First-principles data

Experiment gives Cd2BaAs2 (P-3m1) a band gap of 0.4 eV (CaAl2Si2-type trigonal, ceramic, four-probe electrical resistivity versus temperature). CaAl2Si2-type Cd2BaAs2 [P-3m1, No. 164] was studied in HSE03, where its calculated smallest direct gap equals 0.788 eV.
In3BN4 [P3m1, No. 156] was studied in GFN1-xTB (tight binding) (remark: without LO-TO splitting), where its maximum zone-center phonon frequency (no LO-TO splitting) equals 1009 cm⁻¹.
Within rVV10, AlB2N3 [R32] is found to have a calculated energy band gap of 1.30 eV.
cubic SnCsBr3 (-0.5% isotropic strain within the (110) plane) was studied in r²SCAN, where its directional harmonic mean hole mass ⟨1/m_h*⟩⁻¹ equals 0.061 m_e, its E(ε) − E(0) equals 0.262 meV atom⁻¹ and its average in-plane stress (σ_xx + σ_yy)/2 (tensile > 0) equals -0.186 GPa.